Simulation summary

HSE gives monoclinic Ca₂Al₄SeS₇ (space group No. 6) (remark: doubtful: it includes the strain energy of another functional's geometry) an alloy formation enthalpy from the Cccm parent compounds CaAl₂Se₄ and CaAl₂S₄ of 4.430 meV/atom.

r²SCAN predicts that tetragonal Mg₆GaSn (space group No. 123) has a mean density of states in a window of roughly ±0.2 eV centred on E_F of 0.400 states/eV per atom.

MACE-MPA-0 (machine-learned potential) predicts that monoclinic WMoAl₂ (space group No. 6) has a formation energy per atom of -0.10 eV/atom.

r²SCAN gives hexagonal NbCuAg (space group No. 194) a volume of 15.3 Å³/atom.

r²SCAN predicts that alpha-Ti (+2.4% biaxial strain parallel to (101̄0), zero out-of-plane strain) (remark: doubtful) has a strain energy of 16.43 meV/atom.

HSE gives VMnAl (space group I4mm) a volume of 12.5 Å³/atom.

DFT-LDA gives rhombohedral Mg₃AlGaSe₆ (space group No. 160) (remark: doubtful: it includes the strain energy of another functional's geometry) a formation energy per atom of -0.89 eV/atom.

HSE predicts that hexagonal AuInBi (space group No. 186) has a frequency of the lowest Γ-point optical mode (negative values denote imaginary frequencies) of 24.20 cm^-1.

GGA-PBEsol predicts that monoclinic KLiF₂ (space group No. 12) has a formation energy per atom of -2.74 eV/atom.

DFT-LDA predicts that Pt2CoAl3 (space group P4/mmm) (+1.5% uniaxial strain along [110], other dimensions held) has a calculated bandgap energy of 0.00 eV.

PET-OMAD-S (machine-learned potential) predicts that half-Heusler TiPtGe (space group F-43m) (-0.75% uniaxial strain along [110]) has a strain energy of 0.470 meV/atom and a uniaxial stress (tension positive) of -1.188 GPa.

PBEsol+DMFT predicts that TaRhCo4 (space group F-43m) has a maximum PM-phase persistent d-shell moment of 0.547 μ_B, a largest instantaneous d-shell magnetic moment of 1.527 μ_B and a quasiparticle mass renormalization of 1.765.

PET-OMAD-S (machine-learned potential) predicts that orthorhombic TiB (space group No. 62) (remark: without LO-TO splitting) has a top zone-centre optical mode of 756 cm^-1.

DFT-LDA predicts that scheelite-type CaMoO4 (space group I41/a) has a formation energy per atom of -2.91 eV/atom. As measured, it has a formation enthalpy of -1541.4 kJ/mol, or -2.6626 eV/atom (single crystal, 298 K).

optB88-vdW gives tetragonal CaRh₂GeP (space group No. 107) a formation energy per atom of -0.90 eV/atom.

GGA-PBEsol gives monoclinic Pt₂AgAu (space group No. 10) (+2% biaxial strain parallel to (001), zero out-of-plane strain) (remark: without LO-TO splitting) a top zone-centre optical mode of 182 cm^-1.

r²SCAN predicts that Ge2BiSbSe5 (space group Cm) (remark: doubtful: the gap is so narrow that the bands may be inverted) has a harmonic mean of the directional hole effective masses of 0.234 mₑ.

r²SCAN gives CdHgS2 (space group Pmc21) a mass density of 6.087 g cm⁻³, a nearest-neighbor distance averaged over all atoms of 2.549 angstrom, an a of 4.183 angstrom, a unit-cell parameter b of 7.226 angstrom, a c lattice constant of 6.809 angstrom and a mean bond length between the Cd site and its 4 nearest neighbours of 2.545 angstrom.

r²SCAN predicts that wurtzite CdO has a frequency of the lowest Γ-point optical mode (negative values denote imaginary frequencies) of 58.81 cm^-1.

r²SCAN gives Zr2MoPd (space group P4/mmm) a mass density of 8.624 g cm⁻³, a nearest-neighbor distance averaged over all atoms of 2.871 angstrom, an a of 3.355 angstrom, a c lattice constant of 6.584 angstrom and a mean bond length between the Pd site and its 14 nearest neighbours of 3.098 angstrom.

DD-r2SCANH gives monoclinic Tl₂ZrCl₄IBr (space group No. 8) (+1.5% (001) biaxial strain) a calculated bandgap energy of 4.51 eV.

HSE gives monoclinic Zn₂HgO₃ (space group No. 12) a volume of 12.1 Å³/atom.

HISS predicts that R-Nb₂O₅ (space group No. 12) has a volume of 13.7 Å³/atom. In the lab, it shows a volume of 14.64 Å³/atom (diffraction).

r2SCAN+SOC gives hexagonal WRu₃ (space group No. 194) a mean density of states in a window of roughly ±0.2 eV centred on E_F of 0.996 states/eV per atom.

r2SCAN+D3(BJ) predicts that AgZnScSe3 (space group Cm) has a calculated minimum direct energy gap of 1.755 eV.

r²SCAN gives MgSO4 (space group I-4) a formation energy per atom of -2.12 eV/atom. Experimentally, MgSO4 (Cmcm) has a formation enthalpy of -1284.9 kJ/mol, or -2.2195 eV/atom (298 K).

GGA-PBEsol gives Rh5PtAu2Zn4 (space group I4/mmm) a polycrystalline longitudinal sound velocity of 4.645 km/s, a polycrystalline transverse sound velocity of 2.161 km/s and a θ_D from elastic constants of 300.6 K.

r2SCAN+D3(BJ) predicts that GeBiSe3 (space group P-31m) has a harmonic mean of the directional hole effective masses of 0.416 mₑ and a highest phonon frequency at q = 0 for the cell used in the calculation of 323.8 cm^-1.

SG4 gives tetragonal MgZnRh₂N₂ (space group No. 123) a volume of 11.8 Å³/atom.

GW (G0W0@PBE) predicts that MgZn3Te4 (space group P-43m) (+3% biaxial strain in the (110) plane) has a calculated minimum direct energy gap of 1.814 eV. As measured, unstrained MgZn3Te4 (alloy, F-43m) has a band gap of 2.4 eV (UV-vis-NIR transmittance).

SevenNet-l3i5 (machine-learned potential) gives tetragonal Li₂CaOS (space group No. 123) a bulk modulus B of 68 GPa.

HSE03+SOC predicts that orthorhombic MoW₂N₆ (space group No. 21) (external pressure of 0.5 GPa) has a calculated minimum direct energy gap of 1.370 eV.